DFT results

When a sheet of Mo3WS8 (+0.8% biaxial strain in its plane) is calculated with HSE06@PBE, the electron affinity is 4.0 eV.
We ran DFT (PBEsol) on tetragonal KCu4O3 [P4/mmm, tetragonal] (remark: doubtful) and found that its formation energy from the elements is -0.4 eV per atom.
When orthorhombic PtNiSi2 [Pmn21, orthorhombic] is calculated with DFT (PBE), the atomic volume is 14 Å^3/atom.
We ran DFT (PBEsol) on tetragonal ThAu2Al2 [P4/nmm, tetragonal] (+1.5% biaxial strain parallel to (110)) (remark: without LO-TO splitting) and found that its ω_max(Γ) is 336 cm^-1.
When hexagonal Sr2TlAsI2 [P-6m2, hexagonal] (+1.5% biaxial strain parallel to (0001)) is calculated with DFT (PBE), the lattice strain perpendicular to the (0001) planes is -0.837 %.
When tetragonal ordered In0.8Al0.2As [I-4m2, tetragonal] is calculated with r2SCAN meta-GGA, the calculated minimum direct band gap is 0.481 eV.
When Cr2HfSi2 [Pbcm] is calculated with DFT (PBE), the formation energy from the elements is -0.4 eV per atom.
We ran DFT (PBE) on monoclinic Sr2MgB2O6 [C2/m, monoclinic] (+0.75% biaxial strain parallel to (010)) and found that its unit-cell parameter a is 9.194 angstrom, its b is 5.175 angstrom, its lattice parameter c is 6.242 angstrom, its density is 4.046 g/cc, its mean nearest-neighbor separation is 1.678 angstrom and its shortest bond length from O to its first coordination sphere is 1.384 angstrom. Experimentally, Sr2MgB2O6 (C2/m) has a = 9.046, b = 5.158, c = 6.103 Å (single crystal, 113 K, single-crystal X-ray diffraction, on the paper's own axes).
We ran DFT-LDA on cubic ordered Ge0.125Si0.875 [P-43m, cubic] and found that its calculated minimum direct band gap is 0.386 eV.
When trigonal KAgBr2 [P-3m1, trigonal] is calculated with DFT (PBE), the minimum optical phonon frequency ω_min at the Γ point (imaginary modes negative) is 46.47 cm^-1.
When rhombohedral In4Ga3As7 [R3m, rhombohedral] (R3m site ordering, fraction of unlike pairs = 43%) is calculated with WC, the calculated energy band gap is 0.0 eV.
We ran DFT (PBEsol) on hexagonal sodium peroxide [P-62m, hexagonal] and found that its me* is 0.72 m0.
We ran DFT (PBE) on trigonal CaMg2As2 [P-3m1, trigonal] and found that its bulk modulus B is 50 GPa.
We ran PET-OMat-S+D3(BJ) (machine-learned potential) on tetragonal bismuth oxyselenide [I4/mmm, tetragonal] (-2.4% [001] uniaxial strain) and found that its atomic volume is 18 Å^3/atom. Experiment gives unstrained Bi2O2Se (I4/mmm) a volume of 18.49 Å³/atom (diffraction).
When orthorhombic SrAg2ZrTe4 [Cmm2, orthorhombic] is calculated with DFT (PBE), the me* is 0.53 m0.
We ran DFT (PBE) on a two-dimensional (2D) nanosheet of ordered SnSe1.5Te0.5 (remark: doubtful) and found that its valence band maximum below the vacuum level is 5.3 eV.
When MnNiP [P-62m] (+2.4% biaxial strain in the (10-10) plane) is calculated with DFT (PBEsol), the total magnetic moment per atom is 0.8 μ_B/atom.
When trigonal ordered Sn0.875Si0.125 [P3m1, trigonal] (+0.75% biaxial strain parallel to (0001)) is calculated with DFT-LDA, the strain energy per atom is 1.252 meV per atom and the mean in-plane stress σ∥ (positive = tensile) is 0.843 GPa.
When trigonal ordered GaP0.5Sb0.5 [P3m1, trigonal] (pressurized to 3 GPa) is calculated with DFT-LDA, the unit-cell parameter a is 3.976 angstrom, the lattice parameter c is 6.606 angstrom, the density is 5.363 g/cc, the mean nearest-neighbor separation is 2.384 angstrom and the mean bond length between the Ga site and its 4 nearest neighbours is 2.453 angstrom.
We ran DFT (PBE) on cubic dipotassium sodium hexafluoroaluminate [Fm-3m, cubic] ((111) in-plane biaxial strain of +1.5%, no out-of-plane cell relaxation) (remark: doubtful) and found that its reciprocal of the direction-averaged inverse hole effective mass is 4.203 m0.
We ran DFT (PBE) on trigonal TiMoN2 [P3m1, trigonal] and found that its atomic volume is 10 Å^3/atom.
We ran r2SCAN meta-GGA on trigonal TiTaNb2N4 [P3m1, trigonal] and found that its unit-cell parameter a is 2.939 angstrom, its lattice parameter c is 11.32 angstrom, its density is 9.227 g/cc and its mean nearest-neighbor separation is 2.202 angstrom.
When W3MoTe8 [Pm] (+1.5% uniaxial strain along [001]) is calculated with DFT (PBE), the near-Fermi-level density of states (DOS, window half-width ≈ 0.4 eV) is 0.298 states/eV per atom.
When tetragonal ordered ZnSe0.5Te0.5 [P-4m2, tetragonal] is calculated with DFT (PBE), the calculated minimum direct band gap is 1.027 eV. In experiments on ZnSe0.5Te0.5 (alloy, F-43m), the band gap is 2.3 eV.